cubic AlTe in Fm3̄m by r2SCAN -> unit cell dimension a 5.841 angstrom, density ρ 5.152 g/cm3, mean distance to the closest neighbouring atom 2.921 angstrom, minimum first-shell coordination distance d_min of Al 2.921 angstrom, maximum distance from Al to its first-shell neighbors 2.921 angstrom
L12 Fe₃Ge, uniaxially strained by -3% along [111] by r2SCAN -> unit cell dimension a 3.647 angstrom, density ρ 8.229 g/cm3, mean distance to the closest neighbouring atom 2.547 angstrom, minimum first-shell coordination distance d_min of Ge 2.547 angstrom, maximum distance from Ge to its first-shell neighbors 2.611 angstrom, mean ε_trans 0.707 % [observed: unstrained Fe3Ge (cubic L1_2 (ε1), Pm-3m): a = 3.66 Å]
trigonal Hf₂SnS₂Se₄ in P3m1, +3% (0001) biaxial strain by r2SCAN+D3(BJ) -> unit cell dimension a 3.841 angstrom, c-axis lattice parameter 18.04 angstrom, density ρ 6.167 g/cm3, mean distance to the closest neighbouring atom 2.653 angstrom, minimum first-shell coordination distance d_min of Sn 2.627 angstrom, maximum distance from Sn to its first-shell neighbors 2.711 angstrom
tetragonal Ni₃Ge in I4/mmm by r2SCAN -> unit cell dimension a 3.607 angstrom, c-axis lattice parameter 6.787 angstrom, density ρ 9.354 g/cm3, mean distance to the closest neighbouring atom 2.476 angstrom
tetragonal BeCdO₂ in I4̄2d, at 6 gigapascals by r2SCAN -> unit cell dimension a 4.656 angstrom, c-axis lattice parameter 7.408 angstrom, density ρ 6.345 g/cm3, mean distance to the closest neighbouring atom 1.783 angstrom, minimum first-shell coordination distance d_min of Be 1.640 angstrom, maximum distance from Be to its first-shell neighbors 1.640 angstrom
trigonal Zn₈SeTe₇ in P3m1 by r2SCAN -> unit cell dimension a 4.277 angstrom, c-axis lattice parameter 28.13 angstrom, density ρ 5.572 g/cm3, mean distance to the closest neighbouring atom 2.609 angstrom
B19 VPt by r2SCAN -> unit cell dimension a 4.383 angstrom, b lattice parameter 2.683 angstrom, c-axis lattice parameter 4.779 angstrom, density ρ 14.54 g/cm3, mean distance to the closest neighbouring atom 2.667 angstrom [observed: a = 4.413, b = 2.693, c = 4.767 Å (X-ray powder diffraction, on the paper's own axes)]
tetragonal YVO₄ in I4₁/amd by r2SCAN -> unit cell dimension a 7.128 angstrom, c-axis lattice parameter 6.285 angstrom, density ρ 4.240 g/cm3, mean distance to the closest neighbouring atom 1.806 angstrom [observed: a = 7.12, c = 6.29 Å (zircon), density = 4.22 g/cm³ (298 K)]
monoclinic Sr₂SnI₆ in C2/m by r2SCAN+rVV10 -> unit cell dimension a 19.37 angstrom, b lattice parameter 4.664 angstrom, c-axis lattice parameter 8.842 angstrom, density ρ 4.431 g/cm3, mean distance to the closest neighbouring atom 3.229 angstrom, lattice parameter β (conventional cell) 98.09 deg
monoclinic SrGa₄O₇ in C2/c, uniaxially strained by +0.75% along [010] by r2SCAN -> unit cell dimension a 13.45 angstrom, b lattice parameter 9.283 angstrom, c-axis lattice parameter 5.703 angstrom, density ρ 4.638 g/cm3, mean distance to the closest neighbouring atom 1.879 angstrom, minimum first-shell coordination distance d_min of Ga 1.801 angstrom [observed: SrGa4O7 (C2/c): a = 13.462, b = 9.22, c = 5.708 Å (powder XRD, on the paper's own axes)]
C54 TiSi₂, uniaxially strained by -1.2% along [001] by r2SCAN -> unit cell dimension a 4.793 angstrom, b lattice parameter 8.224 angstrom, c-axis lattice parameter 8.430 angstrom, density ρ 4.159 g/cm3, mean distance to the closest neighbouring atom 2.512 angstrom, minimum first-shell coordination distance d_min of Ti 2.528 angstrom [observed: TiSi2 (Fddd): a = 4.8, b = 8.268, c = 8.552 Å (diffraction, on the paper's own axes); unstrained TiSi2 (Fddd): density = 4.08 g/cm³ (X-ray density, X-ray diffraction)]
Ag2ZnPbS4 in I-4, -0.5% biaxial strain in the (001) plane by r2SCAN -> unit cell dimension a 5.809 angstrom, c-axis lattice parameter 11.22 angstrom, density ρ 5.409 g/cm3, mean distance to the closest neighbouring atom 2.413 angstrom, minimum first-shell coordination distance d_min of Ag 2.540 angstrom, maximum distance from Ag to its first-shell neighbors 2.542 angstrom
HgGa4P4Te in R3m by r2SCAN -> unit cell dimension a 3.944 angstrom, c-axis lattice parameter 50.36 angstrom, density ρ 5.367 g/cm3, mean distance to the closest neighbouring atom 2.406 angstrom, minimum first-shell coordination distance d_min of Ga 2.368 angstrom, maximum distance from Ga to its first-shell neighbors 2.614 angstrom
tetragonal YTiSi in P4/nmm by r2SCAN -> unit cell dimension a 4.042 angstrom, c-axis lattice parameter 7.564 angstrom, density ρ 4.431 g/cm3, mean distance to the closest neighbouring atom 2.789 angstrom, Si–neighbour distance averaged over the 9 closest atoms 2.873 angstrom [observed: a = 4.029 Å (powder X-ray diffraction)]
tetragonal MnCo₂Ga₃ in P4/mmm, -2.4% (110) biaxial strain by r2SCAN -> unit cell dimension a 2.779 angstrom, c-axis lattice parameter 9.292 angstrom, density ρ 8.848 g/cm3, mean distance to the closest neighbouring atom 2.443 angstrom, minimum first-shell coordination distance d_min of Mn 2.584 angstrom, maximum distance from Mn to its first-shell neighbors 2.779 angstrom
cubic Ti₆Ga₂C in Fm3̄m by PBEsol (remark: doubtful: the cell's symmetry or starting geometry may have kept it from a lower structure) -> unit cell dimension a 8.102 angstrom
hexagonal Mo₂Ga₂C in P6₃/mmc by r2SCAN -> unit cell dimension a 3.042 angstrom, c-axis lattice parameter 18.00 angstrom, density ρ 7.906 g/cm3, mean distance to the closest neighbouring atom 2.251 angstrom [observed: a = 3.033, c = 18.081 Å]
tetragonal V₄GaGe in P4/mmm, -1% (001) biaxial strain by r2SCAN -> unit cell dimension a 3.121 angstrom, c-axis lattice parameter 8.258 angstrom, density ρ 7.144 g/cm3, mean distance to the closest neighbouring atom 2.565 angstrom, minimum first-shell coordination distance d_min of V 2.527 angstrom, maximum distance from V to its first-shell neighbors 3.121 angstrom
Mg3RhAl3Si2 in P-62m by r2SCAN -> unit cell dimension a 6.664 angstrom, c-axis lattice parameter 3.964 angstrom, density ρ 3.408 g/cm3, mean distance to the closest neighbouring atom 2.612 angstrom
beta-Si₃N₄ in P6₃/m, +1% (0001) biaxial strain by r2SCAN -> unit cell dimension a 7.682 angstrom, c-axis lattice parameter 2.895 angstrom, density ρ 3.149 g/cm3, mean distance to the closest neighbouring atom 1.741 angstrom, minimum first-shell coordination distance d_min of N 1.741 angstrom, maximum distance from N to its first-shell neighbors 1.747 angstrom [observed: unstrained Si3N4 (P63/m): density = 3.21 g/cm³ (ceramic, 298 K, hot-pressed with 1% MgO, buoyancy); unstrained Si3N4 (β, P63/m): a = 7.595 Å]
tetragonal HfZrTi₂N₄ in I4/mmm by PBEsol -> unit cell dimension a 4.396 angstrom, c-axis lattice parameter 8.764 angstrom, density ρ 8.264 g/cm3, mean distance to the closest neighbouring atom 2.185 angstrom
Ruddlesden-Popper Ba₂SnO₄ by HSE06 -> unit cell dimension a 4.152 angstrom, c-axis lattice parameter 13.26 angstrom, density ρ 6.643 g/cm3, mean distance to the closest neighbouring atom 2.229 angstrom, minimum first-shell coordination distance d_min of O 2.058 angstrom, maximum distance from O to its first-shell neighbors 2.076 angstrom [observed: a = 4.13, c = 13.27 Å; Ba2SnO4 (I4/mmm): density = 6.4 g/cm³ (nanostructure, experimental, nanocrystalline powder, hydrostatic in toluene)]
GaSF in R3m, at 2 GPa by HSE06+D3 -> unit cell dimension a 3.610 angstrom, c-axis lattice parameter 14.61 angstrom, density ρ 3.649 g/cm3, mean distance to the closest neighbouring atom 1.931 angstrom, minimum first-shell coordination distance d_min of Ga 1.759 angstrom, maximum distance from Ga to its first-shell neighbors 1.759 angstrom
hexagonal FeGa₂Si in P6₃/mmc by r2SCAN -> unit cell dimension a 3.974 angstrom, c-axis lattice parameter 7.870 angstrom, density ρ 6.892 g/cm3, mean distance to the closest neighbouring atom 2.439 angstrom, minimum first-shell coordination distance d_min of Fe 2.294 angstrom, maximum distance from Fe to its first-shell neighbors 2.662 angstrom